crystal  symmetry  system  theory  atomic volume [Å³/atom]  lab value
Mg4Tl3Ag  Im-3m  -  DFT-PBEsol  22  -
magnesium germanium nitride (MgGeN₂)  P3m1  -3% (0001) biaxial strain  DFT-PBEsol  11  -
hafnium diphosphide (HfP₂)  P6/mmm  -  DFT-PBEsol  16  -
AuCu3-type LuPd₃  -  -  DFT-PBEsol  16  volume = 16.35 Å³/atom (diffraction)
InAl₂P₂As  P3m1  -  PET-OMAD-S (machine-learned potential)  23  -
La₃PbTe₄  Pm3̄m  -  DFT-PBEsol  33  -
TaMo  Pm3̄m  -  EAM (force field)  17  -
O3-NaRhO₂  R3̄m  -  DFT-PBEsol  11  volume = 10.75 Å³/atom (diffraction)
rock-salt tantalum carbide  -  pressurized to 10 GPa  DFT-r2SCAN  11  TaC (Fm-3m) at ambient pressure: volume = 11.04 Å³/atom (diffraction)
TiWC  R3m  -  MACE-MPA-0 (machine-learned potential)  13  -
KNa₂CuO₂  I4mm  pressurized to 4 GPa  PET-OMat-S+D3(BJ) (machine-learned potential)  15  -
calcium fluoride (CaF₂)  Fm3̄m  -  DFT-PBE  14  volume = 13.50 Å³/atom (100 K, diffraction)
rock-salt sodium bromide  -  -  DFT-r2SCAN  26  volume = 26.64 Å³/atom (diffraction)
fluorite-type cobalt disilicide  Fm3̄m  -  PET-OMat-S (machine-learned potential)  13  volume = 12.87 Å³/atom (diffraction)
wurtzite germanium carbide  P6₃mc  -1% (0001) biaxial strain  DFT-PBEsol  12  -
Ru₂CuNi  P3m1  -  MACE-MPA-0 (machine-learned potential)  13  -
rock-salt magnesium selenide  Fm3̄m  -  DFT-PBEsol  20  -
zinc telluride (ZnTe)  -  -  DFT-PBEsol  28  volume = 28.22 Å³/atom (diffraction)
potassium tetrachloropalladate(II) (K₂PdCl₄)  P4/mmm  -  rev-vdW-DF2  29  volume = 28.77 Å³/atom (diffraction)
MgZnSn  F4̄3m  -  DFT (LDA)  21  -
cubic boron arsenide  -  -  DFT-r2SCAN  14  volume = 13.63 Å³/atom (diffraction)
IrCuAl₄  I422  -  DFT-PBEsol  15  -
CsCl-type RuGa  -  pressurized to 6 GPa  DFT-PBEsol  13  RuGa (Pm-3m) at ambient pressure: volume = 13.64 Å³/atom (diffraction)
TaNb  Pm-3m  -  DFT-r2SCAN  18  -
AgCuSb₂  P3̄m1  -  PET-OMat-S (machine-learned potential)  22  -
beta-brass (CuZn)  Pm-3m  -  PET-OMAD-S (machine-learned potential)  12  volume = 12.77 Å³/atom (diffraction)
GaAl₂Sb₂As  I4̄m2  -  DFT-r2SCAN  27  -
CsCl-type ZrRu  -  -  DFT-r2SCAN  17  volume = 17.16 Å³/atom (diffraction)
alpha-diplatinum silicide  -  pressurized to 7.5 GPa  DFT (LDA)  15  Pt2Si (I4/mmm) at ambient pressure: volume = 15.49 Å³/atom (diffraction)
ordered Mg₀.₇₅Zn₀.₂₅O  P4/mmm  -  DFT-r2SCAN  9  -
TiWRuIr  P4mm  -  r2SCAN+SOC  15  -
cubic trivanadium silicide  -  pressurized to 9 GPa  PET-OMat-S (machine-learned potential)  12  V3Si (Pm-3n) at ambient pressure: volume = 13.24 Å³/atom (diffraction)